Simulation summary

[r2SCAN meta-GGA] holmium iridium germanide (HoIrGe) [Pnma]: formation energy from the elements = -1.04 eV/atom
[r2SCAN meta-GGA] V3Ru4Si [R-3m]: formation energy from the elements = -0.49 eV/atom
[r2SCAN meta-GGA] NaCa2Ge3O8(OH) [P-1]: formation energy from the elements = -2.24 eV/atom
[HSE06 hybrid DFT] zinc indium tin oxide (ZnIn2SnO6) [R3]: formation energy from the elements = -1.58 eV/atom
[r2SCAN+rVV10] Ge3SbTe6 [P21/m]: formation energy from the elements = 0.02 eV/atom
[r2SCAN meta-GGA] CaCu5-type YNi5: formation energy from the elements = -0.29 eV/atom; vs lab value: formation enthalpy = -0.3534 eV/atom (298 K, experimental value quoted from Pasturel et al.)
[r2SCAN meta-GGA] lanthanum rhenium zinc carbide (La8ReZn7C8) [Cm]: formation energy from the elements = -0.24 eV/atom
[r2SCAN+U] barium cobalt manganese oxide (Ba16Co15MnO48) [P-1]: formation energy from the elements = -1.99 eV/atom
[r2SCAN meta-GGA] N6S5 [C2/c]: formation energy from the elements = 0.68 eV/atom
[r2SCAN meta-GGA] BaCdGeTe4 [Ama2]: formation energy from the elements = -0.81 eV/atom
[r2SCAN meta-GGA] Mg2HgCdSe4 [I-42m]: formation energy from the elements = -0.98 eV/atom
[r2SCAN+rVV10] Sc2Zr3N4 [P-3m1]: formation energy from the elements = -1.92 eV/atom
[r2SCAN meta-GGA] Pd3Au2 intermetallic [C2/m]: formation energy from the elements = -0.08 eV/atom
[r2SCAN+rVV10] barium mercury selenide (BaHgSe2) [Pmc2_1]: formation energy from the elements = -1.36 eV/atom
[HSE06 hybrid DFT] Ca2ZnTeS2 [Cmc21]: formation energy from the elements = -1.53 eV/atom
[r2SCAN meta-GGA] lanthanum scandium silicide (LaSc2Si4) [Immm]: formation energy from the elements = -0.76 eV/atom